First-principles data

formula  space group  case  method  remark  result  lab value
InPbGaF6  P312  -  SCAN  -  computed band gap 3.46 eV  -
Ca2CoPO6  Fm-3m, No. 225  -  MS-B86bl  -  volume 10.2 Å³/atom  -
Pd5Cu4  I4/mmm, No. 139  -  HSE06  -  density of states within about 0.2 eV of the Fermi level 0.330 states/eV per atom  -
Pb2Cd6Se7S  Cm, No. 8  on the lattice of Pb2Sn6Se7S  MS0  -  computed band gap 0.96 eV  -
KBaAs  F-43m  -  PBEsol  without LO-TO splitting  top optical phonon 131 cm-1  -
ThFe2Si2  I4/mmm  -1.2% uniaxial strain along [100]  PET-OMat-S (machine-learned potential)  -  lowest optical phonon at the zone centre (negative if imaginary) 129.4 cm⁻¹  -
RuFeIr4  Pmmm, No. 47  -  LDA  -  volume 13.1 Å³/atom  -
LaPb2TaO6  I4/m, No. 87  at 6 GPa  HSE06  -  computed band gap 2.52 eV  -
Mn5Al3  I4/mcm, No. 140  -  r2SCAN  -  energy of formation -0.12 eV/atom  -
BaVH6  R-3, No. 148  -  GAM  doubtful  volume 13.2 Å³/atom  -
Ba2Ni3O8  C2/m, No. 12  -  HSE06  -  density 5.705 g/cm³; mean distance to the nearest neighbour 1.952 Å; lattice constant a 12.23 Å; lattice constant b 5.824 Å; lattice constant c 4.999 Å; β of the conventional cell 109.0 °  -
NaCl-type cadmium monosulfide  -  -3% biaxial strain in the (110) plane  SevenNet-l3i5+D3(BJ) (machine-learned potential)  -  volume 19.4 Å³/atom  unstrained CdS (F-43m): volume = 24.81 Å³/atom (diffraction)